Calculated properties

* C₁₂H₁₄CoN₄O₄S₂ (space group P1̄): r2SCAN+rVV10 heat of formation -0.2 eV/atom
* C₁₃H₁₁ClF₃NO₂ (space group P1̄): r2SCAN+rVV10 heat of formation -0.4 eV/atom
* Ba₂Pt₃ZnSn₄ (space group P4̄m2): r²SCAN heat of formation -0.8 eV/atom
* TiFeGe₂ (space group Pbam): r²SCAN heat of formation -0.4 eV/atom
* IrSeCl (space group P3m1): r2SCAN+rVV10 heat of formation -0.5 eV/atom
* Pd3Pb (space group Pm-3m): r²SCAN heat of formation -0.3 eV/atom [measured: formation enthalpy = -118.4 kJ/mol (high-temperature direct synthesis calorimetry)]
* TaCu₃Zn₂ (space group P4/mmm): r²SCAN heat of formation 0.0 eV/atom
* La₅Y₃Te₈ (space group R3̄m): r2SCAN+rVV10 heat of formation -1.7 eV/atom